| formula | space group | system | expt. | functional | result |
|---|---|---|---|---|---|
| trigonal HgS7SeZn7 | P3m1 | - | - | optB88-vdW | calculated lowest direct bandgap 0.162 eV |
| rhombohedral BiCsSSe | R3m | under biaxial strain of +1.6% in the (0001) plane, other dimensions fixed | - | DD-r2SCANH | calculated lowest direct bandgap 2.432 eV |
| rhombohedral CdTe2Zn | R3m | -3% equibiaxial strain in (0001) | - | GW (G0W0 from PBE) | calculated lowest direct bandgap 1.616 eV |
| cubic dimagnesium silicide | - | - | smallest direct gap = 2.17 eV (roughly, at 77 K, by reflectivity) | GW (G0W0 from PBE) | calculated lowest direct bandgap 2.377 eV |
| trigonal Hf2PtSe10Zr2 | P3m1 | - | - | HSE12s | calculated lowest direct bandgap 1.479 eV |
| C4H10Cl2N6O4Zn | P21/c | at 4 GPa | - | LDA | calculated lowest direct bandgap 4.488 eV |
| orthorhombic BaCuLuTe3 | Cmcm | - | - | B3PW91 | calculated lowest direct bandgap 1.976 eV; median ħω of optical transitions 5.442 eV |
| rhombohedral indium sulphide | R-3c | uniaxial strain ∥ [11-20]: -0.5% | unstrained In2S3 (β, I41/amd): smallest direct gap = 2.03 eV (300 K, optical) | HSE06 | calculated lowest direct bandgap 1.713 eV; E_strain 0.155 meV/atom; uniaxial stress (+ tensile, − compressive) -0.417 GPa |
| chalcopyrite zinc germanium diarsenide | - | uniaxial strain ∥ [100]: +1.6% | unstrained ZnGeAs2 (I-42d): band gap = 1.15 eV | r2SCAN0 | calculated lowest direct bandgap 1.733 eV |
| orthorhombic MgO4Sn2Zn | Imm2 | - | - | mBJ | calculated lowest direct bandgap 2.522 eV |
| orthorhombic C2N2S3 | Pnma | - | - | GW (G0W0 from r2SCAN) | calculated lowest direct bandgap 4.958 eV |
| triclinic NbO10Ta3 | P1 | +3% strain along the [100] axis, no transverse cell relaxation | - | GW (G0W0 from PBEsol) | calculated lowest direct bandgap 4.462 eV |